{"compound": "ZnRuNi₆", "space_group": "I4₁/amd, tetragonal", "method": "DFT (r2SCAN)", "enthalpy of formation [eV per atom]": 0.00}
{"compound": "Ba13Ta16O48", "space_group": "P4/mmm", "method": "DFT (r2SCAN)", "enthalpy of formation [eV per atom]": -3.20}
{"compound": "ZnBa₃₅O₃₆", "space_group": "P1, triclinic", "method": "r2SCAN0", "enthalpy of formation [eV per atom]": -2.69}
{"compound": "Hf12Re5Os4Au5", "space_group": "C2/m", "method": "DFT (r2SCAN)", "enthalpy of formation [eV per atom]": -0.34}
{"compound": "LiIn2SbN4", "space_group": "Pmn21", "method": "r2SCAN+rVV10", "enthalpy of formation [eV per atom]": -0.13}
{"compound": "niobium disulfide (NbS₂)", "space_group": "I4/m, tetragonal", "method": "DFT (PBEsol)", "enthalpy of formation [eV per atom]": -1.02, "experimental value": "NbS2 (phase not stated): formation enthalpy = -356 kJ/mol (298.15 K)"}
{"compound": "BaY2Hf4Se12", "space_group": "C2/m", "method": "r2SCAN+rVV10", "enthalpy of formation [eV per atom]": -1.79}
{"compound": "In8V7O28(NO4)", "space_group": "Cmm2", "method": "DFT (r2SCAN)", "enthalpy of formation [eV per atom]": -2.05}
{"compound": "ZnPSe₂S", "space_group": "P1̄, triclinic", "method": "hybrid DFT (HSE06)", "enthalpy of formation [eV per atom]": -0.44}
{"compound": "WTe₅S₄O₃₀", "space_group": "P1̄, triclinic", "method": "r2SCAN+D4", "enthalpy of formation [eV per atom]": -1.17}
{"compound": "Ta₂FeN₃", "space_group": "P6₃/mmc, hexagonal", "method": "DFT (r2SCAN)", "enthalpy of formation [eV per atom]": -0.92}
{"compound": "FeCo₂Si", "space_group": "Cmcm, orthorhombic", "method": "DFT (r2SCAN)", "enthalpy of formation [eV per atom]": -0.37, "experimental value": "FeCo2Si (Fm-3m): formation enthalpy = -154 kJ/mol, or -0.398 eV/atom (powder, 298 K, high-temperature direct synthesis calorimetry)"}
{"compound": "W₈PdO₂₃", "space_group": "P1, triclinic", "method": "hybrid DFT (HSE06)", "enthalpy of formation [eV per atom]": -1.95}
{"compound": "BeTc₂Mo", "space_group": "Fm3̄m, cubic", "method": "DFT (r2SCAN)", "enthalpy of formation [eV per atom]": 0.00}
{"compound": "Fe₂Mg₇O₉", "space_group": "C2/m, monoclinic", "method": "r2SCAN+U", "enthalpy of formation [eV per atom]": -2.68}
{"compound": "GaRbC₉Te₂", "space_group": "Fmmm, orthorhombic", "method": "DFT (r2SCAN)", "enthalpy of formation [eV per atom]": -0.22}
{"compound": "Nb₂PSe₂", "space_group": "R3m, rhombohedral", "method": "DFT (r2SCAN)", "enthalpy of formation [eV per atom]": -1.02}
{"compound": "silver bifluoride (AgHF₂)", "space_group": "P6̄m2, hexagonal", "method": "DFT (r2SCAN)", "enthalpy of formation [eV per atom]": -1.41}
{"compound": "arsenic pentasulfide (As₂S₅)", "space_group": "Fdd2, orthorhombic", "method": "r2SCAN+rVV10", "enthalpy of formation [eV per atom]": -0.06, "experimental value": "As2S5 (amorphous): formation enthalpy = -34.76 kcal/mol (298 K)"}
{"compound": "ordered Mg₀.₇₅Cd₀.₂₅Se", "space_group": "I4̄2m, tetragonal", "method": "r2SCAN+rVV10", "enthalpy of formation [eV per atom]": -1.27}
{"compound": "BeCu₂SiSe₂S₂", "space_group": "Pc, monoclinic", "method": "hybrid DFT (HSE06)", "enthalpy of formation [eV per atom]": -0.66}
{"compound": "Ga₂₄In₈IrP₃₁", "space_group": "R3m, rhombohedral", "method": "r2SCANh", "enthalpy of formation [eV per atom]": -0.45}
{"compound": "W₃₅C₃₇", "space_group": "Cm, monoclinic", "method": "DFT (r2SCAN)", "enthalpy of formation [eV per atom]": -0.07}
{"compound": "Ti₁₂Zr₃PdPb₁₆O₄₈", "space_group": "P4mm, tetragonal", "method": "r2SCANh", "enthalpy of formation [eV per atom]": -2.46}
{"compound": "CsTaP2", "space_group": "C2/c", "method": "DFT (r2SCAN)", "enthalpy of formation [eV per atom]": -0.50}
{"compound": "ZrGeO4", "space_group": "I41/amd", "method": "DFT (r2SCAN)", "enthalpy of formation [eV per atom]": -2.78}
{"compound": "Sn₂Zn₉Ni₁₂Ge", "space_group": "Pmmm, orthorhombic", "method": "DFT (r2SCAN)", "enthalpy of formation [eV per atom]": -0.21}
{"compound": "Al₃V₄Hf₂C₃", "space_group": "C2/c, monoclinic", "method": "DFT (r2SCAN)", "enthalpy of formation [eV per atom]": -0.70}
{"compound": "NaCaO(OH)", "space_group": "Cmcm", "method": "r2SCAN+rVV10", "enthalpy of formation [eV per atom]": -2.16}
{"compound": "RbBaZrNbO6", "space_group": "R-3m", "method": "DFT (r2SCAN)", "enthalpy of formation [eV per atom]": -3.17}
{"compound": "Ba₃Ge₂Si₂Se", "space_group": "Pnma, orthorhombic", "method": "DFT (r2SCAN)", "enthalpy of formation [eV per atom]": -0.99}
{"compound": "PbTaTi", "space_group": "P4/nmm, tetragonal", "method": "DFT (r2SCAN)", "enthalpy of formation [eV per atom]": 0.04}